Benchmark for β-cristobalite SiO2 (Fd-3m)

Lattice constant a: experiment: 7.16 Å (beta cristobalite); 7.12 Å (β-cristobalite, pseudocubic) | calculated: GGA-PBE 7.461 Å; LDA 7.385 Å; GGA-PBEsol 7.435 Å; r²SCAN 7.403 Å
Volume: experiment: 15.04 Å³/atom (diffraction) | calculated: SevenNet-0 (machine-learned potential) 17.28 Å³/atom; CHGNet 0.3.0+D3(BJ) (machine-learned potential) 17.17 Å³/atom; LDA 16.87 Å³/atom; optB88-vdW 17.18 Å³/atom; rigid-ion Morse (force field) 17.01 Å³/atom; GGA-PBEsol 17.14 Å³/atom; PBEsol+U 17.01 Å³/atom; GGA-PBE 17.31 Å³/atom; PW91 17.63 Å³/atom; r2SCAN+D3(BJ) 17.12 Å³/atom; LAK 16.82 Å³/atom; HSE 16.87 Å³/atom; WC 17.03 Å³/atom; CHGNet 0.3.0 (machine-learned potential) 17.3 Å³/atom
Density: experiment: 2.21 g/cm³ (high cristobalite (cubic), high-temperature form); 2.22 g/cm³ (high-temperature cristobalite (cubic), high-temperature form) | calculated: HSE 1.97 g/cm³; GGA-PBEsol 1.942 g/cm³; GGA-PBE 1.921 g/cm³; LDA 1.949 g/cm³; r2SCAN0 2 g/cm³; r²SCAN 1.968 g/cm³